Simulation summary

With HSE06, we obtain for a (11-20)-oriented trigonal InGa₃P₃Sb surface (P3m1, no. 156) (8.1 Å thick film) a calculated band-gap energy of 1.81 eV.

With HSE06, we obtain for a (100)-oriented tetragonal gallium antimonide GaSb surface (I-4m2, no. 119) (13.6 Å thick film) a calculated band-gap energy of 0.00 eV. As measured, bulk GaSb (phase not stated) has a band gap of 0.7 eV (direct, Γ15v-Γ1c transition).

With HSE12, we obtain for a (010)-oriented film of magnesium telluride MgTe (thickness ≈ 14 Å) a calculated band-gap energy of 3.54 eV.

With HSE06, we obtain for orthorhombic Ru-Rh compound Ru₃Rh (Imm2, no. 44) a calculated band-gap energy of 0.00 eV.

Calculations on CaMg2PAs (P3m1) with r2SCANh yield a calculated band-gap energy of 2.21 eV.

Calculations on a (001)-oriented perovskite SrIrO₃ surface (5.5 Å thick film) with LDA yield a calculated band-gap energy of 0.00 eV. Measurements on bulk SrIrO3 (Pnma) find a band gap of 0 eV (a metal, no gap).

With LDA, we obtain for monoclinic niobium tungsten chloride NbWCl₈ (C2, no. 5) a calculated band-gap energy of 0.00 eV.

With HSE06, we obtain for a (11-20)-oriented rhombohedral InAl₄P₄As surface (R3m, no. 160) (4.0 Å thick film) a calculated band-gap energy of 2.89 eV.